SevenNet-0 (machine-learned potential) gives Ta3Pd2 in I4/mmm (-1% isotropic strain within the (001) plane) an energy relative to the unstrained cell of 1.287 meV/atom and a mean in-plane stress, positive in tension of -1.201 GPa.

r²SCAN predicts that half-Heusler ZrIrAs has a lowest optical phonon at the zone centre (negative if imaginary) of 169.3 cm⁻¹, a mean lattice thermal conductivity at 300 K of 12.21 W/(m K) and a mean lattice thermal conductivity at 300 K with a single isotope of each element of 12.50 W/(m K).

r²SCAN gives NaAgCdGeSe4 in I-4 (uniaxial strain ∥ [100]: -0.5%) a volume of 27.4 Å³ per atom.

GGA-PBEsol predicts that Fr5CuO2Se in P4/mmm has a shear modulus (Hill average) of 6.90 GPa, a Young's modulus (Hill average) of 18.66 GPa, an elastic constant C11 of 35.91 GPa, an elastic constant C12 of 9.23 GPa and an elastic constant C13 of 15.24 GPa.

AM05 predicts that WZn2Ag in P4/mmm has a volume of 14.6 Å³ per atom.

mBEEF gives CoPtH6 in R-3 a volume of 7.3 Å³ per atom.

PET-OMAD-S+D3(BJ) (machine-learned potential) predicts that CsKRb2Te2 in P-3m1 has a shear modulus (Hill average) of 9.30 GPa, a Young's modulus (Hill average) of 23.74 GPa, an elastic constant C11 of 37.27 GPa, an elastic constant C12 of 20.67 GPa, an elastic constant C13 of 4.75 GPa and an elastic constant C33 of 30.04 GPa.

MACE-MPA-0+D3(BJ) (machine-learned potential) predicts that SrGeP2O8 in C2/m (uniaxial strain ∥ [010]: +0.5%) has a volume of 12.4 Å³ per atom. Experimentally, unstrained SrGeP2O8 (C2/c) has a volume of 12.17 Å³/atom (293 K, diffraction).

HSE predicts that Pb4SeS2Te in Cmmm has a highest zone-centre vibration of the computed cell of 193.5 cm⁻¹.

PBEsol+SOC gives SrPdCu4 in P-6m2 a density of states within about 0.2 eV of the Fermi level of 0.296 states/eV per atom.

GGA-PBEsol predicts that Ba2CaMgZn2Se6 in C2/m (remark: without LO-TO splitting) has a top optical phonon of 256 cm⁻¹.

r²SCAN gives WMoNiAl in F-43m (in the TaMoNiAl lattice) (remark: without LO-TO splitting) a top optical phonon of 298 cm⁻¹.

SevenNet-l3i5 (machine-learned potential) predicts that RbCrS2 in R3m (+1% isotropic strain within the (10-10) plane) has a lowest optical phonon at the zone centre (negative if imaginary) of 72.41 cm⁻¹.

PBEsol+DMFT predicts that TiWZn4 in P4/mmm has a largest lasting moment of a d shell in the paramagnet of 0.378 μB, a largest instantaneous moment of a d shell of 1.742 μB and a mass enhancement of the quasiparticles of 1.284.

optB88-vdW predicts that CoNiAgIr in Pmm2 has a calculated band gap of 0.00 eV.

r²SCAN predicts that cubic perovskite cesium calcium bromide (uniaxial strain ∥ [001]: +0.5%) has a calculated smallest direct gap of 5.434 eV.

r²SCAN predicts that LSO (Lu2SiO5) in I41/amd has an energy of formation of -3.49 eV per atom.

GGA-PBEsol gives MgTi2Rh3 in P4/mmm (remark: without LO-TO splitting) a top optical phonon of 334 cm⁻¹.

GGA-PBEsol gives ScInAl2O6 in P-3m1 (at 12 GPa) a volume of 10.1 Å³ per atom.

HISS gives tungsten trisulfide (WS3) in P4/ncc a highest zone-centre vibration of the computed cell of 588.4 cm⁻¹.

r²SCAN gives YInF6 in Fm-3m a volume of 19.1 Å³ per atom.

r²SCAN gives CrMn2Ni in Fm-3m (+1.2% isotropic strain within the (001) plane) a volume of 13.9 Å³ per atom.

GGA-PBEsol gives chalcopyrite cadmium tin arsenide in I-42d (uniaxial strain ∥ [110]: +3%) a lowest optical phonon at the zone centre (negative if imaginary) of 40.89 cm⁻¹.

HSE03 gives MgCd2InPd6Si2 in R3m a calculated band gap of 0.00 eV.

r²SCAN gives Ti2CuAl5 in P4/mmm a density of 3.967 g/cm³, a mean distance to the nearest neighbour of 2.698 Å, a lattice constant a of 3.815 Å, a lattice constant c of 8.458 Å and a mean distance from the Ti site to its 12 nearest neighbours of 2.798 Å.

GGA-PBEsol predicts that Zr3PdPt2Zn3In3 in Imm2 (pressurized to 10 GPa) (remark: without LO-TO splitting) has a top optical phonon of 232 cm⁻¹.

GGA-PBEsol predicts that Cs4TlI3Cl2 in P1 has a mean electronic relative permittivity of 3.057 and a long-wavelength refractive index (mean over directions) of 1.748.

OFR2 gives Ti3Sb in Pm-3n an energy of formation of -0.41 eV per atom.

GGA-PBEsol gives Ti4AlC2S in P-6m2 a density of states within about 0.2 eV of the Fermi level of 0.287 states/eV per atom, a shear modulus (Hill average) of 132.0 GPa, a Young's modulus (Hill average) of 311.8 GPa, an elastic constant C11 of 339.3 GPa, an elastic constant C12 of 71.68 GPa and an elastic constant C13 of 84.24 GPa.

r²SCAN predicts that CrCu3TeSe3 in R3m has a net moment of 0.13 μB per atom.

HSE predicts that YPt2Ge2 in I4/mmm has a volume of 18.4 Å³ per atom.

SevenNet-l3i5 (machine-learned potential) predicts that SrGaTaO5 in C2/c has a shear modulus (Hill average) of 48.30 GPa, a Young's modulus (Hill average) of 126.3 GPa, a Poisson's ratio (Hill average) of 0.308, a longitudinal speed of sound in a polycrystal of 5.319 km/s, a transverse speed of sound in a polycrystal of 2.804 km/s and an elastic Debye temperature of 386.1 K.